Computed values

1. U2Cu4Sb5 in I4/mmm: PBEsol+D3(BJ) magnetic moment 0.34 μB per atom
2. tetragonal Co8Pt intermetallic in #139: HSE06 hybrid DFT (remark: doubtful: the cells may differ in a second way, such as a distortion that only some of them made, so their differences needn't come from the stated change) magnetic moment 1.83 μB per atom
3. rhombohedral Mg2In3MnS8 (magnesium indium manganese sulfide) in #166, at 1.5 GPa: HSE06 hybrid DFT magnetic moment 0.29 μB per atom
4. Sm2Ni2In in Cmmm: DFT (PBEsol) magnetic moment 2.29 μB per atom
5. Co3NiAl2 in Cm: optB88-vdW magnetic moment 0.44 μB per atom
6. rhombohedral Fe2Co2Si (iron cobalt silicide) in #166, on the lattice of Fe2Co2Al: HSE03 magnetic moment 1.77 μB per atom
7. cubic FePd7 intermetallic in #225, +0.75% biaxial strain in the (110) plane: HSE06 hybrid DFT magnetic moment 0.74 μB per atom
8. FeCoRuGe in P3m1, P3m1 order with 33% unlike pairs: r2SCAN meta-GGA magnetic moment 1.26 μB per atom [experiment: FeCoRuGe (F-43m): saturation moment per atom = 1.25 μB (5 K, isothermal magnetisation)]
9. Mn2Al3Ga3 in Cmm2: DFT-LDA magnetic moment 0.41 μB per atom
10. trigonal Fe2Ga2O5 (iron gallium oxide) in #164, spins ferromagnetic: PBEsol+SOC magnetic moment 0.91 μB per atom
11. orthorhombic CdMnSSe in #25, spins alternating (110) planes: r2SCAN meta-GGA magnetic moment 0.00 μB per atom
12. Cs2NaMnH6 in P-3m1, +3% biaxial strain in the (0001) plane, other dimensions held: v2-sregTM magnetic moment 0.20 μB per atom
13. tetragonal Li2MnGeSe4 in #121: r2SCAN meta-GGA magnetic moment 0.62 μB per atom
14. tetragonal MnFePd2 intermetallic in #139: PBEsol+SOC (remark: not the ground state) magnetic moment 1.94 μB per atom
15. SrMn3O4 in Cmmm: HSE06 hybrid DFT magnetic moment 1.38 μB per atom
16. orthorhombic NbFe2B4 (niobium iron boride) in #71: BEEF-vdW magnetic moment 0.29 μB per atom
17. tetragonal CeCoSi (cerium cobalt silicide) in #129, +1.5% uniaxial strain along [001]: DFT (PBEsol) magnetic moment 0.39 μB per atom
18. tetragonal U2PN2 in #139: PBEsol+SOC (remark: doubtful) magnetic moment 0.27 μB per atom
19. MnAu2Sn in Fm-3m: MS1 magnetic moment 1.08 μB per atom
20. hexagonal ScTaCo4Ga2 intermetallic in #187: r2SCAN meta-GGA magnetic moment 0.49 μB per atom
21. trigonal CdNi2Br6 (cadmium nickel bromide) in #162: HLE16 magnetic moment 0.44 μB per atom
22. trigonal SrRh2O6 (strontium rhodium oxide) in #162: DFT-LDA magnetic moment 0.00 μB per atom
23. rhombohedral Fe6Co intermetallic in #166: r2SCAN meta-GGA magnetic moment 2.52 μB per atom
24. orthorhombic MnCo3Ni2 intermetallic in #38: r2SCAN meta-GGA magnetic moment 1.71 μB per atom